Benchmark for ScFe4P2 (P42/mnm)

Lattice constant a: calculated: PBE 6.867 Å; PBEsol 6.795 Å; r2SCAN 7.207 Å | experiment: 6.962 Å (Fe4ZrSi2 type)
Lattice constant c: calculated: PBEsol 3.518 Å; r2SCAN 3.523 Å; PBE 3.59 Å | experiment: 3.622 Å (X-ray diffraction)